crystal; space group; system; theory; remark; ω_max(Γ) [1/cm]; experiment
alpha-cobalt; -; -; DFT-PBE; without LO-TO splitting; 233; -
WMoS2Te2; P-6m2; +1.6% biaxial strain in the (0001) plane; rVV10; without LO-TO splitting; 396; -
Cd2Pt2VCr; R3m, #160; -; PET-OMat-S (machine-learned potential); "not the ground state; without LO-TO splitting"; 191; -
SiC; R-3m; +1.6% uniaxial strain along [11-20]; MEAM (force field); without LO-TO splitting; 1496; unstrained SiC (3-layer polytype, F-43m): highest zone-centre phonon = 795 cm⁻¹ (Raman)
NbScSr4Se8; C2/m, #12; -; MACE-MPA-0 (machine-learned potential); without LO-TO splitting; 276; -
HfNiSi2; P4/mmm; -; PET-OMat-S (machine-learned potential); without LO-TO splitting; 330; -
ordered Zn0.8Hg0.2Te; Imm2, #44; -; DFT (LDA); without LO-TO splitting; 197; -
ZnCdSSe; P3m1, #156; +2.4% (0001) biaxial strain; PBE+D4; without LO-TO splitting; 304; -